First-principles data

DFT-r2SCAN run on TiNbCN (space group P4/mmm) finished: volumetric mass density = 6.617 g/cm³, nearest-neighbor distance averaged over all atoms = 2.175 Å, lattice parameter a = 3.102 Å, c-axis length = 4.350 Å, ⟨d⟩ from the Ti site to its 6 NNs = 2.187 Å
HSEsol run on MgLa2MoO6 (space group R-3) finished: largest local spin magnetic moment μ_spin = 1.598 Bohr magnetons
DFT-PBEsol run on Rb3Sr (space group Pm-3m) finished: E_f = 0.13 eV/atom
SevenNet-0 (machine-learned potential) run on Zr4CrC2N3 (space group I4/mmm) finished: cell volume per atom = 12.0 Å³ per atom
HSE06@PBE run on bismuth telluride (Bi2Te3), sheet finished: ionization potential = 5.71 eV
DFT-PBE run on AlCo2 (space group Fd-3m) finished: computed bandgap = 0.00 eV
DFT-PBEsol run on ZrSnSe4, sheet, +0.5% uniaxial strain along a shortest lattice vector finished: D(E) averaged from about 0.2 eV below to about 0.2 eV above E_F = 0.204 states/eV per atom, energy relative to the unstrained structure = 0.164 meV atom⁻¹, uniaxial membrane stress (negative in compression) = 0.213 N/m
DFT-PBEsol run on calcium thiogallate (CaGa2S4) (space group Cccm), +0.75% uniaxial deformation along [100] finished: lattice parameter a = 6.014 Å, unit-cell parameter b = 9.960 Å, c-axis length = 10.02 Å, volumetric mass density = 3.407 g/cm³, nearest-neighbor distance averaged over all atoms = 2.371 Å, shortest Ca–neighbor distance in the first coordination shell = 2.951 Å
PET-MAD-S 1.6 (machine-learned potential) run on AlB3N3As (space group Pmm2) (remark: doubtful: it includes the strain energy of another functional's geometry) finished: E_f = -0.30 eV/atom
MACE-MPA-0 (machine-learned potential) run on In2GaAlS6 (space group P-6m2) (remark: without LO-TO splitting) finished: highest phonon wavenumber at q = 0 (without LO–TO splitting) = 404 1/cm
rigid-ion Morse (force field) run on SnSiO4 (space group P-3m1) (remark: without LO-TO splitting) finished: highest phonon wavenumber at q = 0 (without LO–TO splitting) = 1100 1/cm
DFT (LDA) run on Zr2GeSiO8 (space group I-4) (remark: doubtful: it includes the strain energy of another functional's geometry) finished: E_f = -3.24 eV/atom
SevenNet-l3i5 (machine-learned potential) run on layered perovskite Sr2RuO4 (space group I4/mmm), -2.4% biaxial strain in the (001) plane, other dimensions held finished: energy relative to the unstrained structure = 14.57 meV atom⁻¹, avg. in-plane stress (+ = tension) = -7.595 GPa
DFT-PBE run on GST124 (GeSb2Te4), sheet, biaxially strained in plane by +2% (remark: doubtful) finished: ionization potential = 4.68 eV
DFT-r2SCAN run on hexagonal La2O3 (space group P-3m1) (remark: doubtful: it includes the strain energy of another functional's geometry) finished: E_f = -3.76 eV/atom; vs observed: formation enthalpy = -428.7 kcal/mol (hexagonal, 298.15 K)
DFT-r2SCAN run on Co5Pd (space group P-3m1) finished: D(E) averaged from about 0.4 eV below to about 0.4 eV above E_F = 0.804 states/eV per atom, spin polarization near the Fermi level = -65.42 %, largest local spin magnetic moment μ_spin = 2.015 Bohr magnetons
DFT-PBEsol run on GaB5As6 (space group Pmm2) finished: cell volume per atom = 14.9 Å³ per atom
PET-OMAD-S (machine-learned potential) run on Ga2TeSe (space group Fmmm), -0.5% biaxial strain parallel to (001) finished: energy relative to the unstrained structure = 0.328 meV atom⁻¹, avg. in-plane stress (+ = tension) = -0.423 GPa
DFT (LDA) run on Al4Se3S (space group P3m1) finished: effective mass of electrons = 0.68 m_e
PW91 run on orthorhombic calcium chloride (space group Pnnm) finished: E_f = -2.61 eV/atom; vs observed: formation enthalpy = -795.4 kJ/mol (298 K)
DFT-r2SCAN run on Mg4SnSiO8 (space group F-43m) finished: effective mass of electrons = 0.36 m_e
WC run on KFe2BiAs (space group I4mm), +2.25% biaxial strain parallel to (100) finished: computed bandgap = 0.00 eV
DFT-PBEsol run on Cd2SeTe (space group P3m1) finished: Voigt–Reuss–Hill shear modulus = 14.06 GPa, E_Hill = 38.28 GPa, structural energy difference relative to the P-4m2 form = 6.06 meV atom⁻¹
optB88-vdW run on Li2SrSnS4 (space group I-42m), at a pressure of 1 GPa finished: cell volume per atom = 22.0 Å³ per atom; vs observed: Li2SrSnS4 (I-42m) at ambient pressure: volume = 21.94 Å³/atom (296 K, diffraction)
DFT-PBEsol run on Mg5ZnO6 (space group Cmmm), at a pressure of 4 GPa finished: cell volume per atom = 9.2 Å³ per atom
SevenNet-0 (machine-learned potential) run on SrTiO3 (space group P63/mmc) finished: cell volume per atom = 12.7 Å³ per atom; vs observed: SrTiO3 (Pm-3m): volume = 11.91 Å³/atom (diffraction)
DFT-PBEsol run on HfZrO4 (space group Pmmn), -3% biaxial strain in the (001) plane finished: energy relative to the unstrained structure = 39.24 meV atom⁻¹, avg. in-plane stress (+ = tension) = -19.50 GPa
DFT-r2SCAN run on Pd4SiGe3 (space group P2_1/m), at a pressure of 12 GPa finished: lattice parameter a = 5.630 Å, unit-cell parameter b = 3.406 Å, c-axis length = 12.28 Å, volumetric mass density = 9.472 g/cm³, nearest-neighbor distance averaged over all atoms = 2.445 Å, shortest Si–neighbor distance in the first coordination shell = 2.400 Å
DFT-PBEsol run on Ba2CuO3 (space group Immm) finished: D(E) averaged from about 0.2 eV below to about 0.2 eV above E_F = 0.115 states/eV per atom
rSCAN run on NbWV2S8 (space group P-6m2), ferromagnetic configuration finished: D(E) averaged from about 0.4 eV below to about 0.4 eV above E_F = 0.271 states/eV per atom, spin polarization near the Fermi level = -7.45 %, largest local spin magnetic moment μ_spin = 0.993 Bohr magnetons
LAK run on KScPb2O6 (space group Amm2) (remark: doubtful) finished: D(E) averaged from about 0.2 eV below to about 0.2 eV above E_F = 0.027 states/eV per atom
DFT-PBEsol run on osmium sesquisilicide (Os2Si3) (space group Pbcn), +1.5% biaxial strain parallel to (001) finished: effective mass of electrons = 0.67 m_e